DFT (PBEsol) predicts that rhombohedral Ba<sub>4</sub>As<sub>2</sub>HBr [R-3m] ((0001) plane strained biaxially by +3%) has an energy relative to the unstrained cell of 5.465 meV/atom and a mean in-plane stress, positive in tension of 0.892 GPa. DFT (PBEsol) predicts that Cu3Ti-type Cu<sub>3</sub>Sn ((010) plane strained biaxially by -1.2%) has a density of states within about 0.2 eV of the Fermi level of 0.259 states/eV per atom, an energy relative to the unstrained cell of 2.005 meV/atom and a mean in-plane stress, positive in tension of -1.979 GPa. hybrid DFT (HSE06) gives D019 Fe<sub>3</sub>Ga (-0.8% [0001] uniaxial strain) (remark: doubtful) a volume of 13.0 Å³/atom. Experimentally, unstrained Fe3Ga (Pm-3m) has a volume of 12.45 Å³/atom (diffraction). DFT (r2SCAN) gives tetragonal InGa<sub>4</sub>P<sub>3</sub>As<sub>2</sub> [I-4m2] a mean electron mass of 0.09 m_e. DFT (PBEsol) predicts that trigonal CaLaPd<sub>2</sub>As<sub>2</sub> [P-3m1] has an elastic constant C33 of 97.73 GPa, an elastic constant C44 of 34.44 GPa, a Poisson's ratio (Hill average) of 0.313, a longitudinal speed of sound in a polycrystal of 4.376 km/s, a transverse speed of sound in a polycrystal of 2.285 km/s and an elastic Debye temperature of 274.9 K. rVV10 predicts that tetragonal NOClF<sub>4</sub> [I4cm] has a volume of 14.2 Å³/atom. hybrid DFT (HSE06) predicts that monoclinic Sr<sub>2</sub>Al<sub>2</sub>O<sub>5</sub> [C2/m] has a theoretical band gap of 5.64 eV. vdW-DF-cx predicts that trigonal Ti<sub>3</sub>MoSi<sub>2</sub> [P-3m1] has a theoretical band gap of 0.00 eV. M06-SX predicts that rhombohedral Sc<sub>2</sub>PbSnO<sub>6</sub> [R-3] has a theoretical band gap of 4.85 eV. WC predicts that Cs2Rb2BeP2 [R-3m] has a volume of 37.1 Å³/atom. LAK gives tetragonal CsCdAs [P4/nmm] a mean electron mass of 0.25 m_e. AM05 gives monoclinic SrIn<sub>2</sub>I<sub>4</sub> [C2/m] (at 4 gigapascals) a volume of 33.1 Å³/atom. MACE-MPA-0 (machine-learned potential) predicts that HfZr2N [C2] (+1% uniaxial strain along [100], other dimensions held) (remark: without LO-TO splitting) has a top optical phonon of 465 cm-1. DFT (LDA) predicts that rhombohedral Al<sub>5</sub>PBi<sub>2</sub>Sb<sub>2</sub> [R3m] ((0001) plane strained biaxially by +0.8%) has a volume of 28.3 Å³/atom. hybrid DFT (HSE06) gives rhombohedral VFe<sub>4</sub>AlSi<sub>2</sub> [R-3m] (remark: doubtful: it includes the strain energy of another functional's geometry) an energy of formation of -0.11 eV/atom. PET-MAD-S 1.6 (machine-learned potential) gives half-Heusler NaCdAs an energy of formation of -0.49 eV/atom. OFR2 predicts that orthorhombic Nb<sub>5</sub>Pb [Cmmm] has a volume of 18.5 Å³/atom. BEEF-vdW gives tetragonal PbSnSe<sub>2</sub> [P4/mmm] ((001) plane strained biaxially by +0.8%) a volume of 30.3 Å³/atom. vdW-DF3-opt2 gives trigonal CaScCu<sub>2</sub>Ga<sub>2</sub> [P-3m1] a volume of 18.0 Å³/atom. PET-OMat-S (machine-learned potential) predicts that trigonal WCdInF<sub>6</sub> [P312] (remark: doubtful: it relaxed to a cell whose proportions differ from the given one's by over 8%; without LO-TO splitting) has a top optical phonon of 648 cm-1. DFT (PBEsol) gives monoclinic Mg<sub>2</sub>ZnC<sub>3</sub>N<sub>6</sub> [C2/m] a volume of 10.7 Å³/atom. DFT (PBEsol) gives trigonal Na<sub>3</sub>HF<sub>2</sub> [P-3m1] a theoretical band gap of 3.29 eV. DFT (r2SCAN) predicts that orthorhombic MgZn<sub>2</sub>STe<sub>2</sub> [Imm2] has a static permittivity of 9.3. DFT (PBEsol) gives BaSrO4 [Cmmm] (-1% biaxial strain in the (100) plane) an energy relative to the unstrained cell of 1.953 meV/atom and a mean in-plane stress, positive in tension of -1.831 GPa. DFT (PBEsol) gives orthorhombic Ba<sub>2</sub>GeSe<sub>4</sub> [Ama2] ((001) plane strained biaxially by -0.8%) a static permittivity of 12.0. HSE03 gives orthorhombic KCuO [Cmcm] (remark: doubtful) a hole mass (harmonic mean over directions) of 0.972 m_e. r2SCAN+SOC predicts that monoclinic Mg<sub>3</sub>TaNb<sub>2</sub>N<sub>6</sub> [C2/m] has a density of states within about 0.4 eV of the Fermi level of 0.325 states/eV per atom and an energy of mixing from MgTaN2 and MgNbN2 in the R-3m structure of -5.281 meV/atom. DFT (PBEsol) gives AlNi2 [I4/mmm] a density of states within about 0.2 eV of the Fermi level of 0.637 states/eV per atom and a mean Fermi velocity of 3.765 10⁵ m/s. TM predicts that tetragonal Na<sub>2</sub>MgGeTe<sub>4</sub> [I-42m] has an energy of formation of -0.64 eV/atom. DFT (r2SCAN) gives elpasolite Cs<sub>2</sub>AgSbCl<sub>6</sub> (remark: without LO-TO splitting) a top optical phonon of 271 cm-1. When it is measured, the highest zone-centre phonon is 288 cm⁻¹ (powder, Raman). AFQMC gives tetragonal LiGaO<sub>2</sub> [I-42d] a cohesive energy of 4.769 eV/atom. hybrid DFT (HSE06) predicts that rhombohedral Hf<sub>2</sub>InN [R-3m] has a theoretical band gap of 0.00 eV.